First-principles data

| Formula | Space group | Functional | Remark | Formation energy per atom [eV per atom] | lab value |
|---|---|---|---|---|---|
| In2SSe2 | Cm | DFT (LDA) | - | -0.56 | - |
| SnMgSe2 | P63mc | vdW-DF2 | - | -0.88 | - |
| Rb2ZrClI3Br2 | Cm | r²SCAN+rVV10 | doubtful: it includes the strain energy of another functional's geometry | -1.90 | - |
| Cu2In3 | P-3m1, trigonal | DFT (LDA) | - | 0.08 | - |
| Ba2InO3Cl | P4/nmm, tetragonal | WC | doubtful: it includes the strain energy of another functional's geometry | -2.50 | - |
| RuCu3Al4 | P4/mmm, tetragonal | DFT-r2SCAN | - | -0.39 | - |
| Ba2SrGa3 | P-1, triclinic | DFT (LDA) | doubtful: it includes the strain energy of another functional's geometry | -0.38 | - |
| LaYTl2S4 | P2/m, monoclinic | r²SCAN+SOC | - | -1.71 | - |
| ZnWO4 | C2/c, monoclinic | DFT-PBEsol | doubtful: it includes the strain energy of another functional's geometry | -1.99 | ZnWO4 (P2/c): formation enthalpy = -1235 kJ/mol (298 K) |
| SrCaNb2B8 | Immm, orthorhombic | DFT-PBEsol | - | -0.51 | - |
| Ba2Co3S5 | Cmmm, orthorhombic | DFT-r2SCAN | not the ground state | -1.02 | - |
| Li2MgZnAs2 | P-4m2, tetragonal | DFT-HSE06 | - | -0.73 | - |
| Ca2SiO4 | C2/c, monoclinic | DFT (LDA) | - | -3.46 | Ca2SiO4 (P21/c): formation enthalpy = -2308 kJ/mol (powder, 298 K, high-temperature oxide melt solution calorimetry) |
| KBa2SbO5 | Immm, orthorhombic | r²SCAN+rVV10 | - | -2.38 | - |
| Mg2SeTe | P4/mmm, tetragonal | DFT-PBEsol | - | -0.99 | - |
| Cs2Ca2SbBi | P4mm, tetragonal | DFT-r2SCAN | - | -0.98 | - |